In1 N1 Sc2 Zr1 (P4/mmm, tetragonal)
functional: GGA-PBEsol
atomic volume: 17.4 Å³ per atom

Nb1 S2 (Cm, monoclinic)
functional: rVV10
average DOS within approximately ±0.4 eV of the Fermi level: 0.734 states/eV per atom
largest normal-mode wavenumber at the simulation cell's Brillouin-zone center: 371.2 cm⁻¹

Ge1 Pt5 (C2/m, monoclinic)
functional: HSE
formation enthalpy: -0.24 eV per atom

Pb1 Ta2 (I4/mmm, tetragonal), -3.6% (110) biaxial strain
functional: GGA-PBEsol
average DOS within approximately ±0.2 eV of the Fermi level: 0.400 states/eV per atom
⟨v_F⟩: 5.120 10⁵ m/s
elastic strain energy: 57.69 meV per atom
average in-plane stress (tensile positive): -14.61 GPa

Ag1 Br1 I2 K2 (Immm, orthorhombic)
functional: r²SCAN
harmonic average of the effective mass of holes over crystal directions: 0.986 m₀

Hg1 Pb3 S6 Sn2 (C2/m, monoclinic)
functional: GGA-PBEsol
remark: without LO-TO splitting
highest-frequency Γ mode without LO–TO splitting: 270 cm⁻¹

rhombohedral LaGaO₃ (R3̄c, rhombohedral)
functional: GGA-PBEsol
ε(0): 34.5
measured: LaGaO3 (Pnma): static permittivity = 25 (single crystal)

Sn2CN4 (Aea2)
functional: HSE
remark: doubtful: it includes the strain energy of another functional's geometry
formation enthalpy: 0.34 eV per atom